How well do first-principles methods describe C6H7NO2S (Pc)?

Volume
- calculated, r²SCAN+rVV10: 9.55 Å³/atom
- lab: 10.37 Å³/atom (295 K, diffraction)